According to r2SCAN+rVV10, a B_Si center in willemite-II silicon nitride (#220) (1 in 12) has a calculated largest eigenvalue gap in the neighborhood of the Fermi level of 4.131 eV and a calculated occupied-unoccupied gap of 0.000 eV. Experiment gives undoped Si3N4 (amorphous) a band gap of 5.0 eV (approximate value).

At the DFT-PBE level, a neutral Rh-on-Zn antisite in ZnRh2O4 (Fd-3m) (56-atom cell) shows a calculated largest eigenvalue gap in the neighborhood of the Fermi level of 0.472 eV and a calculated occupied-unoccupied gap of 0.472 eV. Measurements on undoped ZnRh2O4 (normal spinel, Fd-3m) find a band gap of 2.1 eV (approximate; ligand-field gap).

At the DFT-PBE level, Sc₂InN₃ (#164) shows a calculated largest eigenvalue gap in the neighborhood of the Fermi level of 0.505 eV and a calculated occupied-unoccupied gap of 0.505 eV.

According to DFT-PBE, a C_N center (site 6 of 6) in ordered In₀.₅Al₀.₅N (#8) (1 in 18) has a calculated largest eigenvalue gap in the neighborhood of the Fermi level of 0.503 eV. As measured, In0.5Al0.5N (alloy, wurtzite, P63mc) has an optical gap of 2.56 eV (film, sputtered on sapphire, degenerate n-type 10^20-10^21 cm-3, Burstein-Moss shifted).

At the HSE06@PBE level, a P_As center in LiAsSe₂ (#12) (1 in 8) shows a calculated largest eigenvalue gap in the neighborhood of the Fermi level of 0.790 eV and a calculated occupied-unoccupied gap of 0.790 eV. In experiments on undoped LiAsSe2 (Cc), the band gap is 1.11 eV (powder).

According to HSE06@PBE, InGa3Se3S (P3m1) has a calculated largest eigenvalue gap in the neighborhood of the Fermi level of 1.401 eV and a calculated occupied-unoccupied gap of 1.401 eV.

According to HSE06@PBE, silica (#5) has a calculated largest eigenvalue gap in the neighborhood of the Fermi level of 7.534 eV and a calculated occupied-unoccupied gap of 7.534 eV. Experiment gives SiO2 (amorphous, fused silica) a band gap of 8.9 eV.

According to hybrid DFT (HSE06), a P_O center (site 2 of 2) in CdZnSiO₄ (#24) (1 in 16) has a calculated largest eigenvalue gap in the neighborhood of the Fermi level of 2.150 eV, a calculated occupied-unoccupied gap of 2.150 eV, a total magnetic moment per cell of 1 μ_B and a max. atomic spin moment ms of 0.364 μ_B.

At the LAK level, a Br_S center (site 1 of 3) in Pb₄SnS₅ (#166) (20% Br) shows a calculated largest eigenvalue gap in the neighborhood of the Fermi level of 0.540 eV and a calculated occupied-unoccupied gap of 0.000 eV. When undoped Pb0.8Sn0.2S (alloy, Pnma) is measured, the band gap is 1.22 eV (295 K, diffuse reflectance).

According to PBE0@PBE, a Se_Te center in zinc blende beryllium telluride (1 in 16) has a calculated largest eigenvalue gap in the neighborhood of the Fermi level of 3.318 eV and a calculated occupied-unoccupied gap of 3.318 eV. When undoped BeTe (F-43m) is measured, the band gap is 2.8 eV (indirect).

According to hybrid DFT (HSE06), a N_O center in B4 magnesium oxide (2.78% N) (remark: doubtful) has a calculated largest eigenvalue gap in the neighborhood of the Fermi level of 2.614 eV. As measured, undoped MgO (Fm-3m) has a band gap of 7.8 eV.

According to DFT-PBEsol, a Ge_Ga center (next to 1 N and 3 P) in Ga₄Al₂P₅N (#5) (12.5% Ge) has a calculated largest eigenvalue gap in the neighborhood of the Fermi level of 0.570 eV and a calculated occupied-unoccupied gap of 0.000 eV.